First-principles data

compound, space group, system, method, remark, result, measured
tetragonal BaSnF4, -, "two-dimensional structure, N = 2 layers", PBE+D3(BJ), -, ionization potential (IP) 5.56 eV, -
β-HgS, F-43m, -, MACE-MPA-0+D3(BJ) (machine-learned potential), -, volume 26.1 Å3/atom, volume = 25.05 Å³/atom (diffraction)
CdIn, Cmmm, "(010) surface, 11.8 Å film", GGA-PBE, -, surface energy per unit area 0.39 J/m2, -
SrPtSi, "P213, No. 198", -, GGA-PBE, -, density of electronic states g(E) within roughly 0.4 eV on either side of the Fermi level 0.261 states/eV per atom, -
MnO, "R-3m, No. 166", -, r²SCAN, -, cell length a 3.152 Å; cell length c 7.499 Å, "a = 4.45 Å (NaCl type, rhombohedrally distorted)"
Bi2O2Se, "I4/mmm, No. 139", "(100) face, 3.9 Å slab", GGA-PBEsol, -, surface energy per unit area 0.44 J/m2, -
Li2TiMoO6, "R3, No. 146", "substitutional Zn on the Li site (6-fold site), dopant: Zn, 12.5%", PW91, doubtful, net spin magnetisation per cell 1 μ_B; maximum local spin moment 0.171 μ_B, -
TaC, "P63mc, No. 186", "neutral Ta vacancy (site 2 of 2), 32-atom simulation cell", GGA-PBEsol, -, density of electronic states g(E) within roughly 0.4 eV on either side of the Fermi level 0.371 states/eV per atom, -
TaMoO4, P21/c, "(001) surface, 7.4 Å film", GGA-PBE, -, density of electronic states g(E) within roughly 0.2 eV on either side of the Fermi level 0.330 states/eV per atom, -
PtNiSi2, "Pmn21, No. 31", "(100) face, 3.5 Å slab", GGA-PBEsol, -, work function 4.71 eV, -
α-Co2Si, -, "(100) face, 9.6 Å slab", MACE-MPA-0 (machine-learned potential), -, surface energy per unit area 2.35 J/m2, -
Li2GeO3, Cmc21, "Si substituting for Ge, 1 in 6", PBE+D3(BJ), doubtful: it includes the strain energy of another functional's geometry, ΔE_sub -3.37 eV, -